DFT results

SevenNet-l3i5 (machine-learned potential) gives NiCdSb4 (P21/c) an average volume per atom of 25.0 Å³/atom.
DFT-HSE06 predicts that a 2D slab of monoclinic Bi4S3Te3 (C2/m) (2-layer-thick film) has a theoretical electronic band gap of 0.45 eV. In experiments on bulk Bi2Te1.5S1.5 (alloy, R-3m), the band gap is 0.2 eV (ARPES at 10-80 K).